Calculated properties

| Formula | Symmetry | System | Method | Remark | Result | expt. |
|---|---|---|---|---|---|---|
| PtSn3S7Te | R3m, No. 160 | - | DFT (PBEsol) | - | calculated band-gap energy 0.31 eV | - |
| Bi2PrZn3 | P-3m1, No. 164 | - | DFT (PBEsol) | - | magnetization M 0.41 μB per atom | - |
| MnFe14Al | Cmmm | +0.5% uniaxial strain along [001] | PBEsol+DMFT | - | largest screened d-shell local moment in the paramagnetic phase 2.421 μB; largest instantaneous d-electron local moment 2.914 μB | - |
| Zn2Hg4Se5Te | P3m1, No. 156 | - | PET-MAD-S 1.6 (machine-learned potential) | - | formation energy per atom -0.40 eV/atom | - |
| SnY2ZnN4 | I-42m, No. 121 | - | DFT (PBEsol) | - | effective mass of electrons 0.22 m_e | - |
| Bi2BaSe6 | P-31m, No. 162 | - | HSE06 hybrid DFT | doubtful: it includes the strain energy of another functional's geometry | formation energy per atom -0.46 eV/atom | - |
| AlAuGeSe4 | I-4, No. 82 | - | r2SCAN meta-GGA | doubtful | harmonic mean of the directional hole effective masses 1.347 m_e | - |
| Co6N | P-31m, No. 162 | - | DFT-LDA | - | density of states N(E) averaged over approximately EF ± 0.2 eV 1.294 states/eV per atom; spin polarisation in the vicinity of the Fermi level -49.21 %; largest atomic spin magnetic moment 1.217 μB | - |
| AlCo8Nb2Ta | R3m, No. 160 | - | DFT (PBEsol) | - | V/N 12.0 Å3/atom | - |
| InB3N4 | Amm2, No. 38 | - | r2SCAN meta-GGA | - | harmonic mean of the directional hole effective masses 0.599 m_e | - |
| AgAu3 | I4/mmm, No. 139 | - | HSE06 hybrid DFT | - | C13 118.7 GPa; C33 152.5 GPa; C44 40.06 GPa; Hill-averaged Poisson ratio 0.399; polycrystalline longitudinal sound velocity 3.187 km s⁻¹; aggregate shear-wave velocity VS 1.305 km s⁻¹ | - |
| AlMg2 | Cmcm, No. 63 | - | DFT-LDA | doubtful: it includes the strain energy of another functional's geometry | energy relative to the C2/c phase 1.15 meV/atom | - |
| CuCr5Se8 | F-43m | -1.2% biaxial strain in the (001) plane | r2SCAN meta-GGA | - | magnetization M 1.07 μB per atom | - |
| LaLuO3 | Pnma | -2.4% biaxial strain in the (100) plane | DFT (PBEsol) | - | harmonic mean of the directional hole effective masses 1.093 m_e; strain-induced change in total energy 14.09 meV/atom; average of the two in-plane principal stresses (tension taken as positive) -6.502 GPa | - |
| C7H5NO5 | P-1, No. 2 | - | rVV10 | - | V/N 9.6 Å3/atom | volume 9.91 Å³/atom (120 K, diffraction) |
| Ni2ZrSiGe | I4mm, No. 107 | - | r2SCAN meta-GGA | - | a-axis lattice constant 3.793 Å; lattice parameter c 29.40 Å; mass per unit volume 7.285 g/cm³; average nearest-neighbor distance 2.404 Å | - |
| Cu3Pt6WMo2 | Cmmm, No. 65 | - | HISS | - | density of states N(E) averaged over approximately EF ± 0.4 eV 0.383 states/eV per atom | - |
| RhCoZrMg | P-42m, No. 111 | in the MgZrRuRh lattice | HSEsol+SOC | - | calculated band-gap energy 0.00 eV | - |
| Al5Rh2Ti | P2/m, No. 10 | - | HSE12s | - | calculated band-gap energy 0.00 eV | - |
| Sn2In3Ag3Cu4 | R3m, No. 160 | in the Au4Ag3In3Sn2 lattice | DFT (PBEsol) | - | average nearest-neighbor distance 2.684 Å; mean distance between the copper site and the 8 closest atoms 2.811 Å | - |
| SnAlMn | P4/nmm, No. 129 | uudd state | HSE06 hybrid DFT | doubtful | energy relative to the solution from a ferromagnetic initial guess 105.0 meV per Mn atom | - |
| Al5CuFe4 | P4/mmm, No. 123 | - | DFT (PBEsol) | - | magnetization M 0.21 μB per atom | - |
| Au2CeSi2 | I4/mmm, No. 139 | - | DFT-LDA | - | magnetization M 0.12 μB per atom | - |
| HfCdF6 | R-3, No. 148 | - | r2SCAN meta-GGA | doubtful: it relaxed to a cell whose proportions differ from the given one's by over 8% | formation energy per atom -3.51 eV/atom | - |